wurtzite gallium phosphide (+1.5% biaxial strain in the (11-20) plane) was studied in PBE+D3(BJ), where its average volume per atom equals 21.1 Å³/atom. As measured, unstrained GaP (F-43m) has a volume of 20.24 Å³/atom (diffraction). Al2GaIn4P7 [R3m] (-1% uniaxial strain along [0001]) was studied in MACE-MPA-0+D3(BJ) (machine-learned potential), where its average volume per atom equals 23.3 Å³/atom. Within PBE, La2MgO6Ti [P2_1/c] (+2% uniaxial strain along [100]) is found to have a longest O–X distance (X = first-shell neighbor) of 2.117 Å and an average Poisson strain of -0.603 %. paraelectric lithium tantalate (-1.5% uniaxial strain along [1-100]) was studied in PW91, where its average volume per atom equals 10.8 Å³/atom. When unstrained LiTaO3 (R3c) is measured, the volume is 10.57 Å³/atom (293 K, diffraction). Within WC, CoNiSi4 [R-3m] is found to have an average volume per atom of 12.8 Å³/atom. Within PBEsol, Sn6SiO8 [P63mc] is found to have an average volume per atom of 17.9 Å³/atom. When it is measured, the volume is 18.77 Å³/atom (diffraction). O4SiSn [Cmmm] was studied in LDA, where its εs equals 12.2. Within PET-OMAD-S (machine-learned potential), delafossite copper tantalum nitride (-1% uniaxial strain along [1-100]) is found to have an E_strained − E_unstrained of 0.848 meV per atom and a stress along the uniaxial loading direction (positive for tension) of -2.557 GPa. Within Stillinger-Weber (force field), a two-dimensional (2D) nanosheet of MoSe4W (+1.6% biaxial strain in its plane) is found to have an E_strained − E_unstrained of 7.012 meV per atom and an average in-plane stress σ2D (+ tensile, − compressive) of 2.169 N/m. Within MACE-MPA-0 (machine-learned potential), LaN3Y2 [P-3m1] (remark: without LO-TO splitting) is found to have a highest Γ-point phonon frequency of 512 cm^-1. Ge3V [Pm-3n] (+1.5% uniaxial strain along [111]) was studied in PBEsol (remark: doubtful), where its spin polarisation in the vicinity of the Fermi level equals -39.88 %. Within PBEsol, HfO6Pb2Ti [Pmm2] (remark: doubtful) is found to have a cell length c of 4.213 Å. Within PBEsol, Ni2PdIn3 [Cmmm] (+2% biaxial strain in the (001) plane) is found to have a density of states N(E) averaged over approximately EF ± 0.2 eV of 0.527 states/eV per atom, an E_strained − E_unstrained of 10.45 meV per atom and a mean in-plane normal stress in the tension-positive convention of 4.373 GPa. Within LDA, HgSe4Zn3 [R3m] is found to have an average volume per atom of 23.3 Å³/atom. ZrN (zirconium nitride) [P6_3/mmc] was studied in RPBE, where its average volume per atom equals 12.8 Å³/atom. Measurements on ZrN (Fm-3m) find a volume of 11.99 Å³/atom (diffraction). Within PBEsol, PtPdGeSi [Pmn21] is found to have an E_f of -0.61 eV/atom.